{"compound": "tetragonal titanium tungsten nitride (Ti₂WN₂)", "space_group": "#129", "method": "r²SCAN", "formation energy [eV per atom]": -1.48}
{"compound": "tetragonal Pd-Cu-Hg compound Pd₂CuHg", "space_group": "#123", "method": "r²SCAN", "bulk modulus [GPa]": 149}
{"compound": "monoclinic potassium bismuth phosphide (K₁₈BiP₅)", "space_group": "#8", "method": "r2SCAN+rVV10", "density [g/cm³]": 2.06, "energy above competing phases [meV/atom]": 9, "cohesive energy [eV/atom]": 1.92}
{"compound": "orthorhombic V-Pd-Au compound VPdAu", "space_group": "#44", "method": "LDA", "net magnetic moment [μB per atom]": 0.00}
{"compound": "trigonal scandium gallium antimonide (ScGaSb₂)", "space_group": "#156", "method": "r2SCAN+rVV10", "density [g/cm³]": 5.56, "energy above competing phases [meV/atom]": 23, "cohesive energy [eV/atom]": 3.85, "states at Fermi level [per eV per atom]": 0.11}
{"compound": "Sr2ZnGeS5", "space_group": "Pbca", "method": "r²SCAN", "formation energy [eV per atom]": -1.47}
{"compound": "FeTiAsSe2", "space_group": "C2/m", "method": "r2SCAN+rVV10", "density [g/cm³]": 5.97, "energy above competing phases [meV/atom]": 141, "cohesive energy [eV/atom]": 4.36, "states at Fermi level [per eV per atom]": 0.38}
{"compound": "Mn2Ga", "space_group": "P63/mmc", "method": "r²SCAN", "formation energy [eV per atom]": -0.16}
{"compound": "triclinic HfCO₄", "space_group": "#2", "method": "r2SCAN+rVV10", "volume [Å³ per atom]": 13.0}
{"compound": "tetragonal magnesium aluminum sulfide (MgAl₂S₄)", "space_group": "#91", "system": "non-spin-polarized", "experimental value": "MgAl2S4 (Pnma): volume = 19.10 Å³/atom (diffraction)", "method": "r2SCAN+rVV10", "volume [Å³ per atom]": 18.4}
{"compound": "tetragonal barium manganese phosphide (BaMn₂P₂)", "space_group": "#139", "system": "(001) face, another cut of the same face", "method": "r²SCAN", "remark": "may be polar", "surface energy [J/m²]": 1.32}
{"compound": "PtSe", "space_group": "P42/mmc", "method": "r²SCAN", "volume [Å³ per atom]": 21.7}
{"compound": "monoclinic CrFe₃C₂O₄F₁₂", "space_group": "#8", "method": "r2SCAN+rVV10", "volume [Å³ per atom]": 12.6}
{"compound": "CrHfO5", "space_group": "P41212", "method": "PET-MAD, harmonic, on a structure that the potential relaxed and DFT didn't", "lowest optical phonon at Γ (negative if imaginary) by a learned potential [cm⁻¹]": 28, "highest phonon at Γ without the LO shift by a learned potential [cm⁻¹]": 1031, "lowest phonon among the waves that double the cell (negative if imaginary) by a learned potential [cm⁻¹]": 33, "most imaginary phonon (negative, or 0 if there is none) by a learned potential [cm⁻¹]": 0, "top of the phonon spectrum by a learned potential [cm⁻¹]": 1031, "mean phonon frequency by a learned potential [cm⁻¹]": 410}
{"compound": "monoclinic zinc tin selenide (ZnSnSe₂)", "space_group": "#6", "method": "r2SCAN+rVV10", "theoretical band gap [eV]": 0.73}
{"compound": "tetragonal CrThSiN", "space_group": "#129", "method": "r²SCAN", "remark": "the magnetic order is undecided", "largest atomic moment [μB]": 2.95, "magnetisation [T]": 0.47, "size of the spin polarisation at Fermi level [%]": 100, "lead of parallel spins over the best other order [meV per magnetic atom]": 0.0}
{"compound": "L10 HgPt(111) slab", "method": "r²SCAN", "surface energy [J/m²]": 0.90}
{"compound": "tetragonal Hf-Nb-Ni compound HfNbNi₂", "space_group": "#129", "method": "r²SCAN", "net magnetic moment [μB per atom]": 0.00}
{"compound": "HgGaTeSeI", "space_group": "Cm", "method": "HSE06", "theoretical least direct gap [eV]": 1.96, "theoretical band gap with spin-orbit coupling [eV]": 1.74}
{"compound": "orthorhombic lanthanum indium nitride (La₂In₃N₅)", "space_group": "#36", "method": "r²SCAN", "energy above competing phases [meV/atom]": 25}
{"compound": "BaS3", "space_group": "P-421m", "experimental value": "density = 3.94 g/cm³ (single crystal, X-ray density, X-ray diffraction); BaS3 (P-421m): optical gap = 2.6 eV (give or take 0.1, at room temperature, from a Tauc plot of transmittance, on a polycrystalline film), band gap = 2.51 eV (nanostructure, diffuse reflectance)", "method": "HSEsol", "theoretical least direct gap [eV]": 2.37, "theoretical band gap with spin-orbit coupling [eV]": 2.34, "density [g/cm³]": 4.06, "energy above competing phases [meV/atom]": -32}
{"compound": "orthorhombic magnesium vanadium oxide (Mg₃VO₄)", "space_group": "#65", "method": "HSE06", "theoretical least direct gap [eV]": 3.43, "density [g/cm³]": 4.12, "energy above competing phases [meV/atom]": -7}
{"compound": "HfVF6", "space_group": "Fm-3m", "method": "r²SCAN", "shear modulus [GPa]": 36, "Young's modulus [GPa]": 94}
{"compound": "orthorhombic manganese tin sulfide (MnSnS₂)", "space_group": "#31", "method": "r2SCAN+rVV10", "formation energy [eV per atom]": -0.79}
{"compound": "Ni8Pd", "space_group": "I4/mmm", "method": "r²SCAN", "largest atomic moment [μB]": 0.86, "magnetisation [T]": 0.75, "size of the spin polarisation at Fermi level [%]": 76, "lead of parallel spins over the best other order [meV per magnetic atom]": 79}
{"compound": "full-Heusler AlMnIr₂", "method": "r²SCAN", "volume [Å³ per atom]": 13.7}
{"compound": "cubic palladium sulfide (Pd₁₆S₇)", "space_group": "#217", "system": "non-spin-polarized", "experimental value": "Pd16S7 (I-43m): formation enthalpy = -579 kJ/mol (give or take 0.016, at 298 K, by high-temperature mixing calorimetry)", "method": "r2SCAN+rVV10", "formation energy [eV per atom]": -0.32}
{"compound": "Na3LaOs2Si2O12", "space_group": "Pn-3", "method": "r²SCAN", "lead of the lowest order, collinear or not, over parallel spins [meV per magnetic atom]": 102}
{"compound": "monoclinic MnCu₃LiTeO₆", "space_group": "#5", "system": "start: HSE06", "method": "spin-polarised G0W0@HSE06 (with r2SCAN+U's spin-orbit coupling added)", "band gap by G0W0 from HSE06 with spin-orbit coupling [eV]": 2.58, "splitting of the conduction edge between the spins by G0W0 from HSE06 with spin-orbit coupling [eV]": 0.00, "margin from the conduction edge up to the lowest empty d level by G0W0 from HSE06 with spin-orbit coupling [eV]": 3.28}
{"compound": "rhombohedral Zn₃TeO₆", "space_group": "#146", "method": "HSE06", "theoretical band gap [eV]": 3.25}
{"compound": "Ag2GeRuS4", "space_group": "P2/m", "system": "no spin", "method": "r2SCAN+rVV10", "theoretical band gap [eV]": 0.29}
{"compound": "trigonal copper scandium sulfide (CuScS₂)", "space_group": "#156", "system": "reaction: anode_Li", "method": "the RPA on a reaction (on r2SCAN's orbitals)", "mean voltage with Li down to 0.05 V by the RPA [V]": 0.97}